DFT results

Compound; Symmetry; System; Functional; Remark; Result; lab value
zinc indium selenide (ZnIn2Se4); P-42m; biaxially strained by +2% in the (001) plane, cell otherwise fixed; PET-OMat-S (machine-learned potential); -; lowest zone-center optical phonon frequency (negative if imaginary) 58.96 1/cm; -
HfRh2Fe; P4/mmm; -; DFT-HSE06; not the ground state; calculated VBM–CBM gap 0.00 eV; -
WNb2ZrS8; P3m1; -; vdW-DF-cx; -; calculated VBM–CBM gap 0.00 eV; -
ordered Sn0.75Si0.25O2; P3; -; DFT-HSE06; -; highest Γ-point phonon frequency of the simulation cell 1104 1/cm; -
BiZnI; Cmcm; under uniaxial strain of -0.8% in the [001] direction; PBEsol0; doubtful; calculated minimum direct energy gap 1.153 eV; -
BiCu2LaO2Se2; P4mm; ε_biax = +1.5% in the (100) plane; r2SCAN+D3(BJ); -; "total energy per atom referenced to zero strain 3.716 meV/atom; ⟨σ∥⟩ (tension positive) 2.242 GPa"; -
wurtzite indium arsenide; -; ε_biax = -3% in the (0001) plane; BEEF-vdW; -; cell volume per atom 28.9 Å³/atom; unstrained InAs (F-43m): volume = 27.79 Å³/atom (diffraction)
barium indate (Ba2In2O5); C2/m; -; DFT-r2SCAN; -; "lowest zone-center optical phonon frequency (negative if imaginary) 83.87 1/cm; lattice thermal conductivity (κxx + κyy + κzz)/3 at 300 K 2.984 W/m·K; mean phonon thermal conductivity κph at 300 K, excluding phonon-isotope scattering 2.987 W/m·K"; -
ordered Mg0.25Zn0.75Te; R3m; -; B1WC; -; calculated VBM–CBM gap 2.13 eV; Mg0.25Zn0.75Te (alloy, F-43m): band gap = 2.4 eV (UV-vis-NIR transmittance)
ordered Cd0.2Hg0.4Zn0.4Se; Imm2; -; DFT-PBEsol; without LO-TO splitting; highest Γ-point phonon frequency 210 1/cm; -
MgSiSb2; Pna21; -; DFT-HSE06; -; calculated minimum direct energy gap 1.573 eV; -
Cu2CaSiTe4; I-42m; -; DFT (LDA); without LO-TO splitting; highest Γ-point phonon frequency 356 1/cm; -
AlAu2Ce; Fm-3m; -; PET-OMat-S (machine-learned potential); -; cell volume per atom 21.1 Å³/atom; -
HgSr2O3; R-3m; cell parameters taken from Ba2HgO3; DFT-HSE06; -; "average distance from each atom to its closest neighbor 2.357 Å; average distance from the Sr site to its 6 nearest neighbors 2.727 Å"; -
ordered Ge0.125Si0.875C; F-43m; cell parameters taken from SnSi7C8; HSE12; -; calculated VBM–CBM gap 2.60 eV; -
ordered Ge0.4375Si0.5625; P3m1; -; DFT-r2SCAN; -; "lowest zone-center optical phonon frequency (negative if imaginary) 42.44 1/cm; lattice thermal conductivity (κxx + κyy + κzz)/3 at 300 K 67.20 W/m·K; κph ∥ c at 300 K 43.27 W/m·K; mean phonon thermal conductivity κph at 300 K, excluding phonon-isotope scattering 78.49 W/m·K"; -